DFT results

| Crystal | Symmetry | System | measured | Method | Remark | Result |
|---|---|---|---|---|---|---|
| CsH | Pm-3m | +3% biaxial strain in the (111) plane | unstrained CsH (Fm-3m): volume 32.40 Å³/atom (diffraction) | vdW-DF-C09 | - | V/N 27 Å³ per atom |
| Pd₂AuCuSn₄ | P-3m1 | - | - | mBEEF | doubtful | DOS within ~0.2 eV of EF 0.349 states/eV per atom |
| Li2BaNb2O7 | I4/mmm | - | - | GW (G₀W₀@HSE06) | - | computed energy gap 3.3 eV |
| Sr₂Ca₂Bi₂Se | I4/mmm | at 1 GPa | - | GGA-PBEsol | - | strong-absorption edge at α = 10 × 10⁴ cm⁻¹ 1.265 eV; reflectance R at λ = 589 nm 43.22 %; 589 nm refractive index 3.977; Im(ñ) at 589 nm 1.802; 193 nm refractive index 0.929; Im(ñ) at 193 nm 1.346 |
| CsMnFeCl₆ | P312 | - | - | MACE-MPA-0 (machine-learned potential) | not the ground state | second-order elastic constant C44 4.39 GPa; ν_VRH 0.324; longitudinal sound speed in the polycrystalline material 3.191 km/s; aggregate shear-wave velocity VS 1.628 km/s; θD from elastic constants 169.8 K |
| Cr₇Ga₃ | C2/m | +3% uniaxial strain along [010] | - | GGA-PBEsol | doubtful | unit-cell parameter a 12.73 Å; b-axis length 4.129 Å; c 5.031 Å; mass per unit volume 7.524 g/cm^3; ⟨dNN⟩ 2.441 Å; shortest Cr nearest-neighbour distance 2.370 Å |
| C₆Al₂Cl₁₀N₂S₄ | P-1 | at 3 GPa | C6Al2Cl10N2S4 (P-1) at ambient pressure: volume 22.63 Å³/atom (293 K, diffraction) | r2SCAN+D3(BJ) | - | V/N 19 Å³ per atom |
| LiS | P6₃/mmc | +1.5% biaxial strain in the (0001) plane | - | GGA-PBEsol | - | computed Eg (direct) 1.171 eV |
| VCu₃ | P6₃/mmc | - | - | SevenNet-l3i5 (machine-learned potential) | - | V/N 12 Å³ per atom |
| AgCu₆ | R-3m | - | - | GGA-PBEsol | - | formation energy from the elements 0.1 eV per atom |
| ordered GaTe₀.₂₅Se₀.₇₅ | Cm | - | - | PET-OMat-S+D3(BJ) (machine-learned potential) | - | V/N 26 Å³ per atom |
| ordered K₁.₅Rb₁.₅H₂F | C2 | - | - | BEEF-vdW | - | hole effective mass mh* harmonically averaged over directions 1.629 m₀ |